Computed values

Formula  Space group  System  Method  Remark  ω$_{max}$(Γ) [1/cm]  measured
Sc3In3TiSe8  R-3m  -  r²SCAN  without LO-TO splitting  284  -
zinc-blende aluminum arsenide  F$\bar{4}$3m  -  r²SCAN  without LO-TO splitting  359  highest zone-centre phonon 363 cm⁻¹ (zinc blende, Raman)
B20 PtAl  P213  -0.8% biaxial strain in the (111) plane  r²SCAN  without LO-TO splitting  349  -
RuPt$_{5}$  Cmmm  -  HSE06  without LO-TO splitting  199  -
Ba$_{2}$BN$_{2}$I  R$\bar{3}$m  -  PBEsol  without LO-TO splitting  1707  -
Tl3H2F  I4/mmm  -  PBEsol  without LO-TO splitting  704  -
Ge3Si2C  P3m1  -0.5% biaxial strain in the (10-10) plane  r²SCAN  without LO-TO splitting  756  -
eta-AuSn4  Ccce  +0.8% uniaxial strain along [001]  r²SCAN  without LO-TO splitting  135  -
HfCoZn  Cmcm  +1.5% uniaxial strain along [100], other dimensions held  r²SCAN  without LO-TO splitting  258  -
Fe$_{2}$CuAl$_{3}$  P4/mmm  uniaxial strain ε = -0.75% along [110]  r²SCAN  without LO-TO splitting  378  -
LaFeAl$_{4}$Ge$_{2}$  R$\bar{3}$m  -  SevenNet-l3i5 (machine-learned potential)  without LO-TO splitting  307  -
ScCN$_{2}$F  Cmcm  -  LDA  without LO-TO splitting  2115  -
xenon difluoride  I4/mmm  at p = 6 GPa  rVV10  without LO-TO splitting  470  -
Sc5Al2N7  R-3m  +1% biaxial strain in the (0001) plane  r²SCAN  without LO-TO splitting  724  -
Ag2Zn3  R-3m  -  PET-MAD-S 1.6 (machine-learned potential)  without LO-TO splitting  163  -
BaAu2GaGe  I-4m2  -  PBEsol  without LO-TO splitting  174  -
Mg$_{2}$Cd$_{3}$SSe$_{4}$  R3m  ε$_{biax}$ = -1.5% in the (0001) plane  PBEsol  without LO-TO splitting  327  -
Ba2IrZnO6  Fm-3m  at 3 GPa  MACE-MPA-0 (machine-learned potential)  not the ground state; without LO-TO splitting  676  -
Bi$_{2}$CrInO$_{6}$  R3  -  SevenNet-l3i5 (machine-learned potential)  without LO-TO splitting  599  -
Ca$_{3}$SeO$_{6}$  R$\bar{3}$  -  PET-OMat-S+D3(BJ) (machine-learned potential)  without LO-TO splitting  714  -
CoNi$_{2}$  I4/mmm  ε$_{biax}$ = -0.5% in the (001) plane  EAM (force field)  without LO-TO splitting  264  -
HgTe  P42/mnm  +0.5% biaxial strain in the (001) plane  optPBE-vdW  without LO-TO splitting  125  HgTe (zinc blende, F-43m): highest zone-centre phonon 116 cm⁻¹ (film, 1.5 K, resonant Raman scattering)
Pb$_{3}$SnO$_{6}$  R$\bar{3}$  -  r²SCAN  without LO-TO splitting  667  -
B33 ZrNi  Cmcm  -  PET-OMAD-S (machine-learned potential)  without LO-TO splitting  218  -
germanium ditelluride  P2$_{1}$/c  constrained to the SiTe$_{2}$ lattice  rVV10  without LO-TO splitting  220  -
monoclinic Mg4VSbAs6  Cm  -  PBEsol  without LO-TO splitting  343  -
Ta$_{6}$C$_{5}$  C2/m  +2% biaxial strain in (001), no Poisson relaxation  SevenNet-l3i5 (machine-learned potential)  without LO-TO splitting  697  -
NiCu2  P-3m1  +1.5% uniaxial strain along [11-20]  PBEsol  without LO-TO splitting  265  -
TaPt$_{2}$SSe$_{5}$  P3m1  +1.6% biaxial strain in (0001), no Poisson relaxation  rVV10  without LO-TO splitting  294  -
ZrTi$_{3}$N$_{2}$  Imma  at p = 2 GPa  r²SCAN  without LO-TO splitting  634  -
Hf$_{4}$Mn  I4/m  -  PET-OMat-S (machine-learned potential)  without LO-TO splitting  182  -
Ta$_{3}$MoO$_{6}$  R3  constrained to the V$_{3}$MoO$_{6}$ lattice  r²SCAN  without LO-TO splitting  759  -